Rb2KMoF6 (Fm-3m): theory against experiment

Volume
- calculated, r2SCAN meta-GGA: 18.62 Å³/atom
- calculated, DFT (PBE): 19.58 Å³/atom
- calculated, r²SCAN+U: 18.73 Å³/atom
- lab: 17.69 Å³/atom (diffraction)

Density
- calculated, r²SCAN+U: 3.72 g/cm³
- calculated, DFT (PBE): 3.56 g/cm³
- calculated, r2SCAN meta-GGA: 3.74 g/cm³
- lab: 3.92 g/cm³ (elpasolite, powder)